Simulation summary

WMoPt2 in P4/mmm by DFT (r2SCAN) → density of states within about 0.2 eV of the Fermi energy 0.784 states/eV per atom, Fermi-surface average of v_F 4.332 10⁵ m/s, modulus of rigidity (Hill average) 152.7 GPa, isotropic Young's modulus in the Voigt–Reuss–Hill (VRH) scheme 392.5 GPa, elastic constant C11 622.1 GPa, elastic constant C12 81.05 GPa
YLaSi2 in Pmc21 by MACE-MPA-0 (machine-learned potential) → ΔH_f -0.8 eV per atom
AuCu5 in P-62m by DFT (r2SCAN) → ΔH_f 0.0 eV per atom
Ca4PtPd in C2/m by hybrid DFT (HSE06) → ΔH_f -0.6 eV per atom
K2RbNaOI2 in I4mm by SevenNet-l3i5 (machine-learned potential) → ΔH_f -1.4 eV per atom
ordered HgS0.6Te0.4 in I-4m2 by Stillinger-Weber (force field) → mean atomic volume 28 A^3/atom
BaCu2O2 in I41/amd, at 3 GPa by DFT (r2SCAN) → lattice constant a 5.625 angstrom, c-axis lattice parameter 10.04 angstrom, crystallographic density D_x 6.201 g/cm^3, mean nearest-neighbour distance 1.981 angstrom, minimum first-shell coordination distance d_min of O 1.827 angstrom, maximum distance from O to its first-shell neighbors 1.827 angstrom [observed: BaCu2O2 (I41/amd) at ambient pressure: a = 5.722, c = 10.064 Å (diffraction)]
BaCaAu2Zn2 in P-3m1 by DFT (r2SCAN) → mean atomic volume 25 A^3/atom
SnNi3 in P63/mmc, ε_biax = +1.6% in the (10-10) plane by DFT (PBEsol) → mean atomic volume 13 A^3/atom [observed: unstrained SnNi3 (P63/mmc): volume 12.89 Å³/atom (diffraction)]
Na2AgP in Cmcm by DFT (PBEsol) (remark: doubtful) → CBM effective mass 0.25 m₀
TiNaRbO3 in Cmcm by DFT (PBEsol) → ΔH_f -2.5 eV per atom
In6P5As in P-4m2 by B3PW91 → computed energy band gap 1.4 eV
Zn2CdSe3 in Imm2, 4 GPa by DFT (r2SCAN) (remark: without LO-TO splitting) → ω_max(Γ) 241 cm^-1
CoZn2MnSe4 in P-42m, +1.5% [001] uniaxial strain by DFT (r2SCAN) → magnetic moment 1.0 μB/atom
WV3 in Fm-3m by DFT (LDA) → mean atomic volume 13 A^3/atom
Ga4MgO7 in C2/c, 6 GPa by GFN1-xTB (tight binding) → mean atomic volume 12 A^3/atom